In7P4Sb3 (P1) / HISS / computed widest band gap in the vicinity of the Fermi level: 0.682 eV / computed energy gap between occupied and unoccupied states: 0.682 eV
corundum-type In2O3 (R-3c, #167), substitutional Cu on the In site, 1 in 12 / DFT-HSE06 / computed widest band gap in the vicinity of the Fermi level: 2.487 eV / computed energy gap between occupied and unoccupied states: 2.487 eV / net spin magnetic moment per cell: 2 μ_B / maximum spin magnetic moment on a single atom: 1.075 μ_B [experiment: undoped In2O3 (corundum type, R-3c): band gap 3.0 eV (approximate)]
CsSc2F7 (Cmmm, #65), neutral native F interstitial, 30-atom cell / r²SCAN+D3(BJ) / computed widest band gap in the vicinity of the Fermi level: 4.476 eV / computed energy gap between occupied and unoccupied states: 1.886 eV
YSc2InN4 (Imma, #74), substitutional Hg on the In site, 1 in 4 / DFT-HSE06 (remark: doubtful: the moment doesn't fit the electron count, so bands are partly filled on this k-mesh) / computed widest band gap in the vicinity of the Fermi level: 1.188 eV / computed energy gap between occupied and unoccupied states: 0.000 eV / net spin magnetic moment per cell: 0.750 μ_B / maximum spin magnetic moment on a single atom: 0.115 μ_B
LiScTl2F6 (Fm-3m, #225) / HISS / computed widest band gap in the vicinity of the Fermi level: 5.902 eV / computed energy gap between occupied and unoccupied states: 5.902 eV
Be3ZnS2Se2 (Cmm2, #35), neutral native Zn interstitial, 32-atom cell / DFT-PBEsol / computed widest band gap in the vicinity of the Fermi level: 1.242 eV / computed energy gap between occupied and unoccupied states: 1.242 eV
CaZn7O8 (P3m1), Li substituting for Zn (site 1 of 3), 7.14% Li / PBEsol+D3(BJ) / computed widest band gap in the vicinity of the Fermi level: 1.547 eV / computed energy gap between occupied and unoccupied states: 0.000 eV
Cd2HgZn5S8 (P1, #1) / DFT-HSE06 / computed widest band gap in the vicinity of the Fermi level: 2.406 eV / computed energy gap between occupied and unoccupied states: 2.406 eV
H2VSeO5 (P-1, #2) / HSE06+D3(BJ) (remark: doubtful) / computed widest band gap in the vicinity of the Fermi level: 3.304 eV
ScBiO3 (P-1, #2), neutral Sc-on-Bi antisite, 30-atom cell / DSH (remark: doubtful: the cells may differ in a second way, such as a distortion that only some of them made, so their differences needn't come from the stated change) / computed widest band gap in the vicinity of the Fermi level: 4.061 eV / computed energy gap between occupied and unoccupied states: 4.061 eV
BaGe7P12 (R-3, #148), substitutional Pb on the Ge site (6-fold site), 14.3% Pb / DFT-PBEsol / computed widest band gap in the vicinity of the Fermi level: 0.612 eV / computed energy gap between occupied and unoccupied states: 0.612 eV [experiment: undoped BaGe7P12 (R-3): band gap 1.6 eV (powder, diffuse reflectance)]
ordered CdS0.75Se0.25 (R3m, #160), substitutional Al on the Cd site (site 1 of 8), 1 in 24 / r²SCAN+rVV10 (remark: doubtful: the cell, or its vacuum, may be too small for this result) / computed widest band gap in the vicinity of the Fermi level: 0.825 eV
stannite Cu2CdSnS4 / mBEEF / computed widest band gap in the vicinity of the Fermi level: 0.737 eV / computed energy gap between occupied and unoccupied states: 0.379 eV [experiment: band gap 1.39 eV (tetragonal)]
Ge7S2Se2Te3 (Cm, #8) / N12 / computed widest band gap in the vicinity of the Fermi level: 0.399 eV / computed energy gap between occupied and unoccupied states: 0.399 eV
rhombohedral Bi2Te3 (R-3m, #166) / rVV10 / computed widest band gap in the vicinity of the Fermi level: 0.233 eV / computed energy gap between occupied and unoccupied states: 0.233 eV [experiment: band gap 0.15 eV (0 K)]
Ag2ZnSnS3Te (P1, #1), substitutional Se on the S site (site 2 of 2), 1 in 15 / mBEEF / computed widest band gap in the vicinity of the Fermi level: 0.364 eV / computed energy gap between occupied and unoccupied states: 0.364 eV
eulytite-type Bi4Ge3O12, substitutional Si on the Bi site, 1 in 8 / DFT-HSE06 / computed widest band gap in the vicinity of the Fermi level: 2.903 eV / computed energy gap between occupied and unoccupied states: 2.903 eV / net spin magnetic moment per cell: 1 μ_B / maximum spin magnetic moment on a single atom: 0.160 μ_B [experiment: undoped Bi4Ge3O12 (eulytite, I-43d): band gap 4.1 eV (298 K, approximate value)]
MgP2 (Cmce, #64) / optB86b-vdW / computed widest band gap in the vicinity of the Fermi level: 0.706 eV / computed energy gap between occupied and unoccupied states: 0.706 eV
baddeleyite-type TaNO / HSE03 / computed widest band gap in the vicinity of the Fermi level: 2.864 eV / computed energy gap between occupied and unoccupied states: 2.864 eV [experiment: band gap 2.5 eV (approximate value)]
Cs2KCrBr6 (Fm-3m, #225), neutral F in an interstitial position, 30-atom cell / DD-RSH-CAM (remark: doubtful) / computed widest band gap in the vicinity of the Fermi level: 2.921 eV
ZrSnSe4 (I-4, #82), substitutional Sb on the Sn site, 1 in 5 / HSEsol / computed widest band gap in the vicinity of the Fermi level: 0.988 eV / computed energy gap between occupied and unoccupied states: 0.292 eV / net spin magnetic moment per cell: 1 μ_B / maximum spin magnetic moment on a single atom: 0.099 μ_B
SiO2 (C2, #5), substitutional Sb on the Si site (site 4 of 4), 25% Sb / DFT-PBEsol / computed widest band gap in the vicinity of the Fermi level: 3.323 eV / computed energy gap between occupied and unoccupied states: 0.396 eV [experiment: undoped SiO2 (phase not stated): band gap 9.0 eV (300 K)]
Mo2SSe2Te (P3m1, #156) / DD-PBE0 / computed widest band gap in the vicinity of the Fermi level: 0.788 eV / computed energy gap between occupied and unoccupied states: 0.788 eV
Cu2O (Pn-3m, #224) / DFT (LDA) / computed widest band gap in the vicinity of the Fermi level: 0.536 eV / computed energy gap between occupied and unoccupied states: 0.536 eV [experiment: band gap 2.0 eV (cuprite)]
stannite Cu2CdSnSe4 / GAM / computed widest band gap in the vicinity of the Fermi level: 0.562 eV / computed energy gap between occupied and unoccupied states: 0.000 eV [experiment: band gap 0.89 eV (tetragonal)]
MnGa2S2Se2 (C2, #5), substitutional Pb on the Ga site (site 1 of 2), 1 in 10 / DFT-HSE06 / computed widest band gap in the vicinity of the Fermi level: 1.347 eV / computed energy gap between occupied and unoccupied states: 0.913 eV / net spin magnetic moment per cell: 24 μ_B / maximum spin magnetic moment on a single atom: 4.477 μ_B
Sr2OBr2 (Ibam, #72), substitutional P on the O site, 1 in 6 / DSH (remark: doubtful) / computed widest band gap in the vicinity of the Fermi level: 2.898 eV
KAgCl3 (C2/c, #15), neutral Cl vacancy (2-fold site), 30-atom cell / DFT-HSE06 (remark: doubtful) / computed widest band gap in the vicinity of the Fermi level: 2.686 eV / net spin magnetic moment per cell: 3 μ_B
CsRbHgSn (Amm2, #38), neutral native Hg interstitial, 32-atom cell / DFT-PBEsol / computed widest band gap in the vicinity of the Fermi level: 0.340 eV / computed energy gap between occupied and unoccupied states: 0.340 eV
monoclinic Na3ScF6 / PBE0-1/3 / computed widest band gap in the vicinity of the Fermi level: 10.98 eV / computed energy gap between occupied and unoccupied states: 10.98 eV
In2GaP2As (Cm), Sb substituting for P (site 2 of 4), 1 in 12 / DFT-r2SCAN / computed widest band gap in the vicinity of the Fermi level: 0.683 eV / computed energy gap between occupied and unoccupied states: 0.683 eV
BeZnGe2As4 (I-4, #82), substitutional In on the Ge site (site 1 of 2), 25% In / DFT-HSE06 / computed widest band gap in the vicinity of the Fermi level: 0.962 eV / computed energy gap between occupied and unoccupied states: 0.000 eV